{"formula": "Ba₂SrCdTe₄", "sg": "Cmmm, orthorhombic", "xc": "DFT-r2SCAN", "average volume per atom [A^3/atom]": 39.4}
{"formula": "Fe₂Pt₅Ni₂Si", "sg": "P4/mmm, tetragonal", "xc": "DFT (LDA)", "remark": "doubtful", "average volume per atom [A^3/atom]": 13.0}
{"formula": "PtRhNiAl₃", "sg": "P4mm, tetragonal", "case": "uniaxially strained by +1.2% along [110]", "xc": "SevenNet-l3i5 (machine-learned potential)", "average volume per atom [A^3/atom]": 13.6}
{"formula": "InGa3P2As2", "sg": "P3m1", "xc": "PET-OMAD-S (machine-learned potential)", "average volume per atom [A^3/atom]": 22.7}
{"formula": "MoVSSe3", "sg": "P3m1", "xc": "r²SCAN+rVV10", "average volume per atom [A^3/atom]": 19.6}
{"formula": "PtLi₈", "sg": "I4/mmm, tetragonal", "case": "under biaxial strain of -3.6% in the (001) plane", "xc": "DFT-PBEsol", "average volume per atom [A^3/atom]": 16.2}
{"formula": "As₂SeTe₂", "sg": "R3̄m, rhombohedral", "xc": "r²SCAN+rVV10", "average volume per atom [A^3/atom]": 26.6}
{"formula": "CoPd5", "sg": "R32", "case": "at 12 GPa", "xc": "PET-OMat-S (machine-learned potential)", "average volume per atom [A^3/atom]": 13.8}
{"formula": "LN-type ZnTiO₃", "xc": "DFT-PBEsol", "average volume per atom [A^3/atom]": 10.2}
{"formula": "Hf5TaVC3", "sg": "P3m1", "case": "at 1.5 GPa", "xc": "vdW-DF2", "average volume per atom [A^3/atom]": 16.7}
{"formula": "ST12 Ge", "case": "under biaxial strain of +3% in the (100) plane", "xc": "DFT (LDA)", "average volume per atom [A^3/atom]": 21.2, "experiment": "unstrained Ge (P43212): volume = 20.45 Å³/atom (diffraction)"}
{"formula": "Zr₂TiMo₉", "sg": "Immm, orthorhombic", "xc": "DFT-HSE06", "average volume per atom [A^3/atom]": 16.3}